First-principles data

DFT (r2SCAN) run on CdZn3Se2Te2 (R3m) finished: volume = 27.1 Å³/atom
DFT (r2SCAN) run on Sc2C (R-3m, #166) finished: volume = 17.7 Å³/atom
Stillinger-Weber (force field) run on Hg3SeTe2 (Imm2, #44) finished: volume = 31.8 Å³/atom
DFT (LDA) run on Al2GaIn3Sb6 (Pmm2, #25) finished: volume = 30.7 Å³/atom
DFT (LDA) run on Pt5Al (P4/mmm) finished: volume = 14.5 Å³/atom
DFT (r2SCAN) run on ZnCo3 (P4/mmm, #123) finished: volume = 11.4 Å³/atom
hybrid DFT (HSE06) run on Mo4Ta (I4/m, #87) finished: volume = 15.9 Å³/atom
MACE-MPA-0 (machine-learned potential) run on AuFe4Sc (F-43m, #216) finished: volume = 14.0 Å³/atom
r2SCAN+D3(BJ) run on Mo3WSSe7 (P3m1, #156), at p = 6 GPa finished: volume = 18.4 Å³/atom
DFT (LDA) run on NbZrSe2Te2 (P2/m, #10) finished: volume = 23.6 Å³/atom
PET-MAD-S 1.6 (machine-learned potential) run on Al4PAs3 (Pmm2, #25) finished: volume = 22.3 Å³/atom
DFT (r2SCAN) run on KNa2BP2 (I4/mmm) finished: volume = 25.6 Å³/atom
DFT-PBEsol run on KLiO (R3m, #160) finished: volume = 15.2 Å³/atom
DFT-PBEsol run on NiZnYGe2 (I-4m2, #119) finished: volume = 16.4 Å³/atom
DFT (r2SCAN) run on Heusler Co2FeGe, uniaxial [110] strain of +1.2% finished: volume = 11.7 Å³/atom
DFT-PBEsol run on AlBP2 (Pmn21, #31), uniaxial [100] strain of +0.75% finished: volume = 15.6 Å³/atom
DFT (r2SCAN) run on Zn3MgHg3Se7 (P1, #1) finished: volume = 25.9 Å³/atom
DFT-PBEsol run on NiAs-type BiPt finished: volume = 22.6 Å³/atom; vs experimental value: volume 22.13 Å³/atom (diffraction)
DFT-PBEsol run on Al3PAs2 (I-4m2, #119), +2% (001) biaxial strain finished: volume = 22.5 Å³/atom
PET-MAD-S 1.6 (machine-learned potential) run on Cs2NaCdF6 (Fm-3m), +2.4% biaxial strain in the (001) plane finished: volume = 18.1 Å³/atom
DFT (r2SCAN) run on BiIn2LaS4 (P2/m, #10) finished: volume = 27.8 Å³/atom
vdW-DF3-opt2 run on PtSe2I6 (P-1) finished: volume = 35.5 Å³/atom
DFT (LDA) run on MgCd5 (P-62m) finished: volume = 19.8 Å³/atom
MACE-MPA-0 (machine-learned potential) run on Zn4Zr3Hf (Im-3m, #229) finished: volume = 18.4 Å³/atom
DFT (r2SCAN) run on hexagonal diamond Si (P63/mmc), -1.5% biaxial strain in the (10-10) plane finished: volume = 19.7 Å³/atom; vs experimental value: unstrained Si (Fd-3m): volume 20.02 Å³/atom (diffraction)
hybrid DFT (HSE06) run on LiO (Immm, #71) finished: volume = 8.5 Å³/atom; vs experimental value: LiO (P63/mmc): volume 8.47 Å³/atom (diffraction)
hybrid DFT (HSE06) run on cubic NiSrO3 (remark: doubtful) finished: volume = 11.1 Å³/atom
hybrid DFT (HSE06) run on glaserite-type V2LuK3O8 finished: volume = 16.2 Å³/atom; vs experimental value: volume 16.07 Å³/atom (293 K, diffraction)
hybrid DFT (HSE06) run on Al2Co2Ti (I4/mmm, #139) finished: volume = 13.9 Å³/atom
DFT (r2SCAN) run on AlTa8 (I4/mmm, #139), -0.5% (001) biaxial strain finished: volume = 17.8 Å³/atom
hybrid DFT (HSE06) run on Sn2Li2CaSr (P-3m1, #164) finished: volume = 27.1 Å³/atom
DFT-PBEsol run on MgZr2Al (P4/mmm) finished: volume = 19.9 Å³/atom